First-principles data

LDA predicts that a 2D slab of ordered GeS0.5Se0.5 (No. 11) (3 monolayers) has a calculated direct band gap of 1.093 eV. Experiment gives bulk GeS0.5Se0.5 (alloy, Pnma) a smallest direct gap of 1.38 eV (polarised absorption and photoreflectance). r2SCAN+D3(BJ) gives SnNaN (No. 186) a calculated direct band gap of 1.815 eV. PBEsol predicts that the (111) surface of diamond cubic Si (Fd-3m) (12.6 Å film, hydrogen-capped) has a calculated direct band gap of 1.662 eV. Experimentally, bulk Si (Fd-3m) has a smallest direct gap of 3.4 eV (298 K, at Γ). PBE+D4 predicts that ordered Hg0.5Zn0.5Se(10-10) surface (No. 186) (thickness t = 10.8 Å) has a calculated direct band gap of 0.557 eV. HSE06+D3(BJ) gives ordered CdS0.5Se0.5 (No. 156) a calculated direct band gap of 1.670 eV. HSEsol predicts that a 2D slab of CuAgI2 (No. 11) (1-layer slab) has a calculated direct band gap of 2.974 eV. HSE06 predicts that the (111) surface of Sr2FeH6 (Fm-3m) (8.6 Å film) (remark: doubtful) has a calculated direct band gap of 2.740 eV. HSE06@PBE predicts that the (100) surface of ZrGeO4 (C2/m) (5.6 Å film) has a calculated direct band gap of 5.393 eV. PBE+D3(BJ) predicts that a (0001) slab of low quartz (SiO2) (thickness t = 5.5 Å) has a calculated direct band gap of 3.416 eV. When bulk SiO2 (P42/mnm) is measured, the optical gap is 8.75 eV (single crystal, 290 K, optical absorption threshold). rVV10 gives W2MoS6 (Cm) a calculated direct band gap of 1.425 eV. HSE06@PBE gives a 2D slab of MoTe4Br (No. 2) (1-layer slab) a calculated direct band gap of 1.609 eV. PBE gives the (11-20) surface of BeTiCTe (R3m) (6.7 Å film) (remark: doubtful: the cells may differ in a second way, such as a distortion that only some of them made, so their differences needn't come from the stated change) a calculated direct band gap of 0.946 eV. PBE0@PBE predicts that the (110) surface of thortveitite-type In2Ge2O7 (C2/m) (10.5 Å film) has a calculated direct band gap of 4.327 eV. Experimentally, bulk In2Ge2O7 (C2/m) has a band gap of 4.43 eV. r2SCAN predicts that LiNa5C6(0 1 0) surface (No. 44) (thickness t = 6.1 Å) has a calculated direct band gap of 3.939 eV. WC gives trigonal Te(0001) surface (thickness t = 6.0 Å) a calculated direct band gap of 0.966 eV. When bulk Te (P3121) is measured, the band gap is 0.32 eV (300 K, direct). rev-vdW-DF2 gives ordered W0.5Mo0.5Te2 (No. 51) a calculated direct band gap of 0.878 eV. revPBE gives a (110)-oriented slab of GaAs (about 8 Å thick, with phosphorus in place of the outermost arsenic) a calculated direct band gap of 1.323 eV. PBEsol predicts that ordered Ge0.75Sn0.25(1 1 0) surface (No. 12) (hydrogen-terminated film, 8.0 Å thick) has a calculated direct band gap of 1.061 eV. PBE0@PBE gives ZnCdMg2O4(1 1 0) surface (No. 99) (thickness t = 11.0 Å) a calculated direct band gap of 4.049 eV. HSE06@PBE gives the (010) surface of monoclinic ZrO2 (P21/c) (5.2 Å film) a calculated direct band gap of 3.698 eV. When bulk ZrO2 (monoclinic, P21/c) is measured, the smallest direct gap is 5.3 eV (electron energy loss spectroscopy). HSE06@PBE predicts that the (100) surface of LaSi2NbO8 (I-4m2) (3.4 Å film) has a calculated direct band gap of 3.495 eV. PBE gives the (010) surface of Mg2STe (Cm) (10.8 Å film) a calculated direct band gap of 2.296 eV. HSE06 gives ordered Sc0.5Al0.5N(1 1 0) surface (No. 123) (thickness t = 19.3 Å) a calculated direct band gap of 2.140 eV. PBEsol predicts that the (100) surface of CsAuO (Cmcm) (11.6 Å film) has a calculated direct band gap of 1.295 eV.